Task: estimate the r²SCAN result for LuAlO3 [P63/mmc, #194] (-1% (10-10) biaxial strain).
Answer: strain-induced change in total energy 2.542 meV/atom and average in-plane stress (tensile positive) -3.273 GPa

Q: What does BLYP give for HfV4C3 [P63/mmc, #194]?
A: The electronic density of states near the Fermi level (within about 0.4 eV) is 0.728 states/eV per atom.

Task: estimate the SevenNet-0+D3(BJ) (machine-learned potential) result for In2GaAlN4 [P3m1].
Answer: V/N 13.3 A^3/atom

Q: What does GGA-PBEsol give for ErNbMo2 [P2/m]?
A: The mean Er-site bond distance (CN = 14) is 3.046 Å.

Task: estimate the PBE0@PBE result for α-Si3N4 (uniaxial strain ∥ [11-20]: +0.8%).
Answer: calculated Eg (direct) 6.759 eV
In experiments on unstrained Si3N4 (P31c), the optical gap is 5.6 eV (powder, diffuse reflectance edge).

Task: estimate the GGA-PBE result for Ti3VO8 [C2/m, #12] ([010]–[100] shear strain: +3.6%).
Answer: maximum local spin moment 0.873 μ_B, strain-induced change in total energy 4.499 meV/atom and stress in shear 3.910 GPa

Task: estimate the WC result for VAs2 [P6222, #180].
Answer: electronic density of states near the Fermi level (within about 0.2 eV) 0.752 states/eV per atom

Task: estimate the GGA-PBE result for RuNi3Sn4 [R3].
Answer: V/N 16.7 A^3/atom

Task: estimate the GGA-PBEsol result for NbO2 [I41/a, #88].
Answer: heat of formation -2.65 eV/atom
Experimentally, NbO2 (tetragonal, I41/a) has a formation enthalpy of -807 kJ/mol (298 K).

Task: estimate the r²SCAN result for Co2Pt2SiGe [Pm, #6].
Answer: magnetic moment 0.41 μB per atom

Task: estimate the LAK result for TaWO4 [P-421m, #113].
Answer: electronic density of states near the Fermi level (within about 0.4 eV) 0.338 states/eV per atom

Task: estimate the r²SCAN result for an atomically thin sheet of SnO (uniaxially strained by +4.8% along a shortest lattice vector).
Answer: directional harmonic mean hole mass ⟨1/mh*⟩⁻¹ 2.071 m_0

Task: estimate the vdW-DF-C09 result for Ag2CuSn [P3m1, #156].
Answer: V/N 17.6 A^3/atom

Task: estimate the PBE+D3(BJ) result for Ba2AgSb [Fm-3m, #225] (ε_biax = +1% in the (110) plane, all other strains zero) (remark: without LO-TO splitting).
Answer: highest-frequency Γ mode without LO–TO splitting 94 1/cm

Q: What does GGA-PBE give for ordered Al0.75In0.25P [Amm2, #38] (uniaxial strain ∥ [100]: +2.25%)?
A: The lattice parameter a is 4.059 Å, the cell parameter along the b axis is 7.939 Å, the length of lattice vector c is 11.10 Å, the crystallographic density Dx is 2.968 g/cm³, the mean nearest-neighbour distance is 2.404 Å and the minimum distance from P to its nearest neighbors is 2.363 Å.

Task: estimate the SevenNet-0 (machine-learned potential) result for PbZnSe2 [R-3m].
Answer: V/N 24.3 A^3/atom